DFT results

defect chalcopyrite CdGa2S4 (I-4) | optB88-vdW | formation energy: -0.74 eV per atom
sanmartinite (WZnO4) | r²SCAN0 | calculated least direct gap: 5.64 eV
K2Sn2S5 (C2/c) | HSEsol | calculated least direct gap: 2.68 eV
Nb2CAs MAX phase (P63/mmc) | optB88-vdW | volume: 14.5 Å³ per atom
paramelaconite (Cu4O3) | LAK | lattice constant a: 5.923 Å | lattice constant c: 9.949 Å [lab value: a = 5.84, c = 9.93 Å (paramelaconite, tetragonal)]
TbPO4 (I41/amd) | PBEsol | isotropic shear modulus: 62.5 GPa | isotropic Young's modulus: 165 GPa | isotropic Poisson's ratio: 0.317 | elastic constant C11: 279 GPa | elastic constant C12: 31.9 GPa | elastic constant C13: 99.7 GPa
AlTa4C3 MAX phase | HSE06+D3 | bulk modulus: 278 GPa [lab value: bulk modulus 261 GPa (powder, anvil cell compression)]
vulcanite CuTe (Pmmn) | LDA | volume: 21.2 Å³ per atom [lab value: volume 22.45 Å³/atom (diffraction)]
alpha-GeS | HSE06+D3 (remark: D3 may have made this false) | formation energy: -0.32 eV per atom [lab value: formation enthalpy -17 kcal/mol, or -0.369 eV/atom (298 K)]
NbKO3 (Pm-3m) | B3LYP | isotropic shear modulus: 123 GPa | isotropic Young's modulus: 304 GPa | isotropic Poisson's ratio: 0.234 | elastic constant C11: 405 GPa | elastic constant C12: 82.4 GPa | elastic constant C13: 82.4 GPa [lab value: C11 255 GPa (cubic, high-temperature cubic phase), C12 80 GPa (cubic, high-temperature cubic phase)]
Ga3Nb5 (I4/mcm) | MACE-MPA-0 (a learned potential that was trained on PBE), at its own relaxed structure and not DFT's | formation energy: -0.36 eV per atom [lab value: formation enthalpy -212 kJ/mol, or -0.2747 eV/atom (powder, high-temperature direct synthesis calorimetry)]
Ni2TmB2C (I4/mmm) | B3LYP | formation energy: -0.52 eV per atom
TlPbI3 (Cmcm), on the r2SCAN+rVV10 structure | evGW0 | calculated least direct gap: 3.49 eV [lab value: band gap 2.3 eV]
GdK3F6 (P21/c) | BLYP | volume: 20.4 Å³ per atom
NdTe2 (P4/nmm) | optB86b-vdW | formation energy: -1.31 eV per atom
ilmenite TiNiO3 (R-3) | PBE0 | electronic permittivity: 5.05
HfAg (P4/nmm) | PET-OMATPES (a learned potential that was trained on r²SCAN), at its own relaxed structure and not DFT's | formation energy: -0.11 eV per atom
marcasite-type FeSe2 (Pnnm) | BEEF-vdW | spin moment of Fe: 0.00 μB
MnGa4 (Im-3m) | revTPSS | formation energy: -0.18 eV per atom
Zn2EuP2 (P-3m1) | LDA | net magnetic moment: 1.40 μB per atom [lab value: saturation moment per atom 1.36 μB (trigonal CaAl2Si2-type, single crystal, 2 K, SQUID magnetisation isotherm)]
PbF2 (Fm-3m) | PBE+D3 | elastic constant C33: 105 GPa | elastic constant C44: 20.9 GPa | elastic constant C66: 20.9 GPa [lab value: C44 24.54 GPa (cubic, single crystal, 300 K)]
BiCu3S3 (P212121) | LDA (remark: it relaxed far from the starting structure) | calculated least direct gap: 0.77 eV [lab value: BiCu3S3 (P212121): smallest direct gap 1.18 eV (film, 80 K, optical absorption onset)]
α-MnSO4 | LAK | lattice constant a: 5.287 Å | lattice constant b: 8.087 Å | lattice constant c: 6.836 Å [lab value: a = 5.267, b = 8.046, c = 6.848 Å (diffraction, on the paper's own axes)]
ZnAl2O4 spinel (Fd-3m) | r²SCAN0 | isotropic shear modulus: 116 GPa | isotropic Young's modulus: 298 GPa | isotropic Poisson's ratio: 0.281 | elastic constant C11: 324 GPa | elastic constant C12: 178 GPa | elastic constant C13: 178 GPa [lab value: shear modulus 95.1 GPa (gahnite, Voigt-Reuss-Hill average, Brillouin scattering), Young's modulus 242 GPa (spinel, ceramic, fully dense), C11 295 GPa (spinel, single crystal, 298 K, Brillouin scattering), C12 163 GPa (spinel, single crystal, 298 K, Brillouin scattering)]
Re2P (Pnma) | vdW-DF3-opt2 | formation energy: -0.30 eV per atom
BiCu3O8Se2Cl (Pmmn) | revPBE | volume: 16.6 Å³ per atom [lab value: volume 14.73 Å³/atom (diffraction)]
Pb2Nb2O15Se4 (C2/c), single point on the r2SCAN geometry | G0W0 from HSE06 | calculated band gap: 4.93 eV [lab value: Pb2Nb2O15Se4 (monoclinic): band gap 3.15 eV]
perovskite MnEuO3 | HSE06 | lattice constant a: 5.905 Å | lattice constant b: 7.395 Å | lattice constant c: 5.361 Å [lab value: a = 5.866, b = 7.448, c = 5.34 Å (diffraction, on the paper's own axes)]
cotunnite-type CaH2 | PBE | formation energy: -0.56 eV per atom [lab value: formation enthalpy -195 kJ/mol (single crystal, 298 K)]
A15 Mo3Al (Pm-3n) | PBE | formation energy: -0.24 eV per atom
VNa3B6O13 (P212121) | revPBE (remark: it relaxed far from the starting structure) | calculated least direct gap: 3.52 eV
ZnB12O14(OH)10 (P21/c) | PBEsol | volume: 8.9 Å³ per atom [lab value: volume 8.94 Å³/atom (296 K, diffraction)]